Calculated properties

- cubic AuSr2Sb [Fm-3m]: r2SCAN+rVV10 volume 30.1 Å³/atom
- orthorhombic SnNiLa4Sb3 [Immm]: r²SCAN volume 31.9 Å³/atom
- cubic MoRb2O4 [Fd-3m]: r²SCAN volume 19.6 Å³/atom; vs measured: MoRb2O4 (C2/m): volume = 20.24 Å³/atom (diffraction)
- tetragonal Bi2Sr2Ba4O11 [I4/m]: r²SCAN volume 17.7 Å³/atom
- tetragonal Cu4SrP2 [P4_2/mnm]: r2SCAN+rVV10 volume 14.8 Å³/atom
- monoclinic YLi3Br6 [C2/m]: r2SCAN+rVV10 volume 25.5 Å³/atom
- Cu2BeSiS4 [I-4]: r²SCAN volume 16.6 Å³/atom
- orthorhombic Mn2BaO3 [Immm]: r²SCAN volume 14.0 Å³/atom; vs measured: volume = 14.23 Å³/atom (diffraction)
- monoclinic FeNiOF3 [C2/m]: r2SCAN+rVV10 volume 10.9 Å³/atom
- chalcopyrite GaLiSe2: PBE volume 24.0 Å³/atom; vs measured: GaLiSe2 (Pna21): volume = 22.98 Å³/atom (diffraction)
- Hf2Ir2SnTe [I-42d]: PBE volume 21.4 Å³/atom
- trigonal CuYSe2 [P3m1]: HSE06 volume 23.5 Å³/atom
- LiPbF3 [R3c]: r²SCAN volume 12.3 Å³/atom
- rhombohedral Bi2Ca2TeCl5 [R-3m]: r2SCAN+rVV10 volume 29.8 Å³/atom
- tetragonal InRu2Pa2 [P4/mbm]: r²SCAN volume 20.6 Å³/atom
- tetragonal VCsO2 [I-42d]: r2SCAN+U volume 18.9 Å³/atom
- infinite-layer CuCaO2: r²SCAN volume 11.7 Å³/atom
- cubic LuLiRb2F6 [Fm-3m]: r²SCAN volume 15.2 Å³/atom
- hexagonal AgNaF2 [P6_3/mmc]: r²SCAN volume 13.2 Å³/atom
- monoclinic Cd3Se3I4 [Pm]: HSE06 volume 45.2 Å³/atom
- KNbV2O8 [Pmn21], no spin: r2SCAN+rVV10 volume 13.8 Å³/atom
- orthorhombic BaSi6ON8 [Pnnm]: r²SCAN volume 12.0 Å³/atom
- monoclinic CrFeLi2O4 [P2/c]: PBE volume 8.7 Å³/atom
- cubic BiLi2K [Fm-3m]: HSE06 volume 24.6 Å³/atom